Computed values

PET-OMat-S (machine-learned potential) predicts that the Ag-Cu-Au-Sn compound AgCu2AuSn2 [No. 107] has an atomic volume of 18.7 Å³/atom.

SevenNet-0 (machine-learned potential) predicts that ZrSiO4 [Pmc21] has an atomic volume of 15.7 Å³/atom. As measured, ZrSiO4 (I41/amd) has a volume of 10.93 Å³/atom (diffraction).

DFT-PBE predicts that LaLuAl2O6 (lanthanum lutetium aluminum oxide) [No. 123] has an atomic volume of 10.6 Å³/atom.

RPBE predicts that ordered Hf0.25Ti0.75O2 [No. 21] (under 16 GPa pressure) has an atomic volume of 11.6 Å³/atom.